ZrNi$_{3}$Ge$_{2}$Si$_{2}$ in Pm, #6, +5.4% shear strain between [010] and [100]
functional: r2SCAN
remark: doubtful
longest Ni–X distance (X = first-shell neighbor): 2.953 Å

barium titanium sulfide (BaTiS$_{3}$) in P3m1, #156
functional: r2SCAN
cell volume per atom: 23.7 Å^3/atom
measured: BaTiS3 (P63/mmc): volume 22.92 Å³/atom (diffraction)

C15 TiCr$_{2}$, -1.2% uniaxial strain along [111]
functional: MGGAC
remark: doubtful: the k-mesh, or the interpolation on it, may be too coarse
DOS near E$_{F}$ (about ±0.2 eV): 0.476 states/eV per atom

C$_{30}$H$_{20}$OS in P$\bar{1}$, #2
functional: r2SCAN+D3(BJ)
calculated E$_{g}$ (direct): 1.518 eV